According to PET-OMat-S (machine-learned potential), PdTeSe (P3m1) has a volume per atom of 22.8 Å3/atom.

According to PBEsol, L10 NiFe has a volume per atom of 10.7 Å3/atom. Experimentally, it has a volume of 11.49 Å³/atom (diffraction).

At the PBE level, NaTmO2 (I41/amd) shows a volume per atom of 13.5 Å3/atom.

According to r2SCAN, Cd3ZnO4 (Pmmm) has a volume per atom of 12.2 Å3/atom.

According to PBE+D3(BJ), In5GaSe6 (Cm) has a volume per atom of 28.5 Å3/atom.

According to PBE+D3(BJ), demicheleite-(Br) (BiSBr) (Pnma) has a volume per atom of 26.8 Å3/atom. As measured, it has a volume of 26.00 Å³/atom (diffraction).

At the LDA level, cubic BaZrO3 shows a volume per atom of 14.2 Å3/atom. In experiments on it, the volume is 14.73 Å³/atom (diffraction).

At the CHGNet 0.3.0 (machine-learned potential) level, LaY3O6 (Cm) (remark: doubtful: it relaxed to a cell whose proportions differ from the given one's by over 8%) shows a volume per atom of 14.9 Å3/atom.

At the r²SCAN+D3(BJ) level, Si3GeO8 (P3m1) shows a volume per atom of 17.7 Å3/atom.

According to PBEsol, In2Al2GaAs5 (C2) has a volume per atom of 24.8 Å3/atom.

At the MACE-MPA-0 (machine-learned potential) level, Cr2TaNbO8 (C222) shows a volume per atom of 12.5 Å3/atom.

At the EAM (force field) level, PtFeCoNi5 (Immm) shows a volume per atom of 11.1 Å3/atom.

According to GFN1-xTB (tight binding), Cu3AgI4 (P-43m) has a volume per atom of 31.1 Å3/atom.

According to MACE-MPA-0+D3(BJ) (machine-learned potential), SnSSe (P21/m) has a volume per atom of 23.8 Å3/atom.

According to WC, Mg2In4SbAs (Cc) has a volume per atom of 25.0 Å3/atom.

According to MACE-MPA-0 (machine-learned potential), Pb3Se2Te (Immm) has a volume per atom of 32.0 Å3/atom.

At the SevenNet-l3i5 (machine-learned potential) level, Ta3Ge4Si2 (C2) shows a volume per atom of 15.9 Å3/atom.

According to PET-OMat-S (machine-learned potential), tetragonal scheelite BiVO4 (I41/a) has a volume per atom of 13.2 Å3/atom. In the lab, BiVO4 (Pbcn) shows a volume of 13.51 Å³/atom (diffraction).

At the PET-MAD-S 1.6+D3(BJ) (machine-learned potential) level, Sb2SeTe2 (Cm) shows a volume per atom of 31.1 Å3/atom. Experiment gives Sb2SeTe2 (R-3m) a volume of 30.32 Å³/atom (302 K, diffraction).

At the PET-OMat-S+D3(BJ) (machine-learned potential) level, CaSnO3 (Pnma) shows a volume per atom of 12.6 Å3/atom. In experiments on it, the volume is 12.42 Å³/atom (diffraction).

According to PBEsol, CoFe (Cmmm) has a volume per atom of 10.9 Å3/atom. In experiments on CoFe (Pm-3m), the volume is 11.66 Å³/atom (diffraction).

According to WC, Sr6Ca5La3 (Pm) has a volume per atom of 42.4 Å3/atom.

According to SevenNet-0 (machine-learned potential), Ti2N2S (Cmc21) has a volume per atom of 18.6 Å3/atom.

At the PET-OMAD-S (machine-learned potential) level, wurtzite SiC shows a volume per atom of 10.4 Å3/atom. Experiment gives it a volume of 10.34 Å³/atom (diffraction).